compound  symmetry  system  experiment  theory  remark  result
BTaO4  I41/amd  (110) face, film 6.6 angstroms in thickness  -  DFT (PBEsol)  -  VBM depth below vacuum 7.98 eV
PbSn  Pmma  (100) face, film 7.1 angstroms in thickness  -  DFT (PBEsol)  -  average nearest-neighbour interatomic distance 2.926 Å; separation of the film's two opposite outermost atomic planes 5.534 Å; shortest interatomic distance d_min 2.819 Å
ScNbGa2  P4/mmm  -  -  DFT (PBEsol)  -  electronic density of states near the Fermi level (within about 0.2 eV) 0.684 states/eV per atom; average Fermi velocity 2.967 10⁵ m/s
tetragonal BiOBr  P4/nmm  V_{Bi}^× defect, 24-atom supercell  undoped BiOBr (P4/nmm): optical gap = 2.72 eV (powder, Kubelka-Munk plot, indirect (exponent 1/2), UV-vis diffuse reflectance)  DFT-LDA  -  calculated width of the largest electronic gap close to E_F 2.184 eV; calculated occupied-unoccupied gap 0.000 eV
cerussite (PbCO3)  -  (001) face, film 4.3 angstroms in thickness  -  HSE06@PBE  -  VBM depth below vacuum 6.97 eV
AgCuO2  C2/m  (010) face, film 8.5 angstroms in thickness  -  DFT (PBE)  -  average nearest-neighbour interatomic distance 1.947 Å; separation of the film's two opposite outermost atomic planes 7.745 Å; shortest interatomic distance d_min 1.837 Å
TiAuCu2  P4/mmm  (110) face, film 8.9 angstroms in thickness  -  DFT (PBE)  -  net spin moment 0.08 Bohr magnetons per atom
RbPb2PBr2  P-6m2  Ge_{P} defect, sublattice concentration 1/4  -  DFT (PBE)  doubtful: the moment doesn't fit the electron count, so bands are partly filled on this k-mesh  total magnetization of the cell 0.558 μB; largest atomic spin magnetic moment 0.071 μB
Ca4Hf3ZrS12  Pm  -  -  DFT (PBEsol)  -  Zr–neighbour distance averaged over the 6 closest atoms 2.546 Å; Hf–neighbour distance averaged over the 6 closest atoms 2.529 Å
In5P3As2  Cm  neutral P vacancy (site 2 of 3), 30-atom cell  -  r2SCAN meta-GGA  doubtful: the moment doesn't fit the electron count, so bands are partly filled on this k-mesh  total magnetization of the cell 0.657 μB; largest atomic spin magnetic moment 0.062 μB
MoP  P-6m2  (11-20) face, film 6.4 angstroms in thickness  -  DFT (PBE)  doubtful: it includes the strain energy of another functional's geometry  surface energy 2.40 J m-2
SnCuPF  P4/mmm  -  -  PET-MAD-S 1.6 (machine-learned potential)  -  formation energy -0.72 eV per atom
InGaZnO4  R3m  Cd_{Zn} defect, sublattice concentration 1/7  -  DFT (PBE)  -  substitutional energy 0.96 eV
orthorhombic GeSe  -  two-dimensional crystal, 3L  GeSe (Pnma): smallest direct gap = 1.52 eV (nanostructure, 4 layers, diffuse reflectance)  r2SCAN meta-GGA  -  calculated minimum direct energy gap 1.163 eV
ordered Ga0.6Al0.4P  Cm  Ga_{Al}^× defect (site 1 of 2), 30-atom supercell  -  r2SCAN meta-GGA  doubtful  calculated width of the largest electronic gap close to E_F 1.856 eV
Al5InSb6  P31m  (10-10) face, film 19.6 angstroms in thickness  -  HSE06 hybrid DFT  -  VBM depth below vacuum 5.16 eV